rock-salt cerium monosulfide
functional: DFT (r2SCAN)
formation energy: -2.35 eV/atom
experiment: formation enthalpy = -459.4 kJ/mol (298 K)

Si: the Si(001) surface with 2 Cl and 1 Si added, structure 2c337a
functional: our DFT code (PBEsol)
energy from the start: 0.44 eV

HfO2: monoclinic HfO2 with 1 Ti added, and 1 Hf and 1 O removed, structure 3064fe
functional: our DFT code (PBEsol)
energy from the start: -0.35 eV

ilmenite-type SnTiO3
functional: HSE06+D3
magnetic moment: 0.00 μB/atom

LiLuO2 (I41/amd), (001) surface
functional: DFT (r2SCAN)
surface energy: 0.88 J/m2

wurtzite zinc oxide (P63mc, no. 186)
functional: PBE0
theoretical band gap: 3.19 eV
experiment: band gap = 3.3 eV (adamantine, 300 K)

ordered Cs0.5K0.5I (Fm-3m, no. 225)
functional: r²SCAN+rVV10
volume: 42.9 Å³/atom

intermetallic NaLu2Ir (Fm-3m, no. 225)
functional: DFT (PBE)
magnetic moment: 0.00 μB/atom

calcium lanthanum hydride CaLaH5 (R3m, no. 160)
functional: DFT (r2SCAN)
theoretical least direct gap: 2.05 eV

1.1 µm of AlAs, doped to 1e15 cm⁻³
functional: PBE bands matched to HSE06, with golden-rule ionisation and PBE phonon scattering in an energy-diffusion equation
field at which holes ionise 10⁴ times per cm: 0.537 MV/cm

beryllium-doped GaAs containing 25 mol% AlAs, with a dopant concentration of 10^18.35 cm⁻³, after growth in 10^−1 bar of hydrogen at 400 °C and anion share 1 followed by annealing at 400 °C
functional: our DFT code (r²SCAN)
remark: in holes, at the solubility limit
log10 of the doping limit per cm³: 18.55

IrGeAs (Pmn21, no. 31)
functional: DFT (r2SCAN)
formation energy: -0.41 eV/atom

InLiCO4 (Pnma, no. 62)
functional: DFT (PBEsol)
magnetic moment: 0.00 μB/atom

neodymium osmium silicide NdOsSi3 (I4mm, no. 107)
functional: DFT (r2SCAN)
formation energy: -0.65 eV/atom

zinc-doped silicon grown at 900 °C with a dopant concentration of 10^20.62 cm⁻³
functional: our DFT code (r²SCAN)
remark: in holes, at the solubility limit
log10 of the doping limit per cm³: 15.68

intermetallic PtIn (Immm, no. 71)
functional: DFT (r2SCAN)
density: 12.51 g/cm³
energy above competing phases: 69 meV/atom
cohesive energy: 4.60 eV/atom
states at Fermi level: 0.41 per eV per atom

CsLi3O2 (P-3m1)
functional: DFT (r2SCAN)
formation energy: -1.59 eV/atom

zirconium nitride Zr4N5 (C2/m, no. 12)
functional: DFT (r2SCAN)
volume: 13.2 Å³/atom

CsIr2GaSi (I4mm)
functional: DFT (PBE)
formation energy: -0.24 eV/atom

Pr6O6S5 (Amm2)
functional: hybrid DFT (HSE06)
remark: 4f moments left out
magnetic moment: 0.00 μB/atom

K2NiF4-type Cs2CdCl4 (I4/mmm)
functional: evGW0
theoretical band gap: 6.04 eV
experiment: Cs2CdCl4 (Ruddlesden-Popper n=1, I4/mmm): optical gap = 4.91 eV (nanostructure, 11 nm, diffuse reflectance UV-vis)

PtLaGeSi2 (P4/nmm, no. 129)
functional: DFT (r2SCAN)
magnetic moment: 0.00 μB/atom

scandium aluminum arsenide ScAlAs2 (I-42d, no. 122)
functional: HSE06+D3
theoretical least direct gap: 2.11 eV
density: 3.75 g/cm³
energy above competing phases: 397 meV/atom

1e15 cm⁻³ doped In4AsP3 of thickness 0.95 µm
functional: VASP (mBJ)
breakdown voltage: 42.3 V
log10 of the tunnelling current at breakdown: -12.1 A/cm²
electrons' drift velocity at breakdown: 0.512 10⁷ cm/s